Simulation summary

[PBE+D3(BJ)] WSSe (space group Cm), sheet, 1 layer: computed minimum direct energy gap = 1.801 eV [experiment: WSSe (alloy, P63/mmc): optical gap 1.77 eV (1 layer, micro-photoluminescence peak)]
[DFT (r2SCAN)] Ta₂TiC₃ (space group Immm), (001) surface plane, t_film = 14.0 Å: surface energy = 3.8 J/m²
[DFT-PBE] WMoO6 (space group P4cc), Ta substituting for W, 1 in 4 (remark: doubtful): net spin magnetisation per cell = 0.455 μ_B, maximum local spin moment = 0.041 μ_B
[PBE+D3(BJ)] TiSnSe4 (space group C2/m), sheet, 2 layers: avg. NN distance r_NN = 2.591 angstrom, thickness t measured between outermost atomic centres = 9.200 angstrom, mean layer spacing = 5.993 angstrom